compound; symmetry; system; method; remark; result; experimental value
tetragonal dicobalt boride; I4/mcm; (101) face, 8.1 Å slab; PBE; -; "mean distance to the nearest neighbour 2.060 Å; distance between the film's outermost nuclei 6.814 Å; shortest distance between two atoms 2.007 Å"; -
orthorhombic ordered NiGe₀.₅Si₀.₅; Pmn2₁; -; PBE; doubtful: it includes the strain energy of another functional's geometry; energy of formation -0.34 eV/atom; -
MgCd2Hg3S6; Cm; -; SCAN; doubtful: it includes the strain energy of another functional's geometry; energy of formation -0.61 eV/atom; -
Mo₂S₂SeTe; -; Fe at the Mo position (FeMo) (next to 3 S, 2 Se and 1 Te) in a sheet, 25% Fe doping; LDA; -; "net spin moment of the cell 2 μB; largest spin moment on one atom 1.604 μB"; -
TiMoRh3Co3; P4mm; Ru substituting for Co (next to 4 Co, 4 Mo and 4 Rh), 1 in 12; PET-OMat-S (machine-learned potential); -; substitution energy 0.11 eV; -
güggenite (Cu₂MgO₃); -; -; PBE; -; volume 10.4 Å³/atom; volume 9.94 Å³/atom (diffraction)
cubic gallium phosphide; -; (110) face, 5.8 Å slab; PBE+D3; doubtful: it includes the strain energy of another functional's geometry; surface energy 1.01 J/m2; surface energy 1.9 J/m² (zinc-blende, (110) face)
CsRbSnI6; F-43m; -; WC; doubtful: it includes the strain energy of another functional's geometry; energy of mixing from Cs2SnI6 and Rb2SnI6 in the Fm-3m structure 0.130 meV/atom; -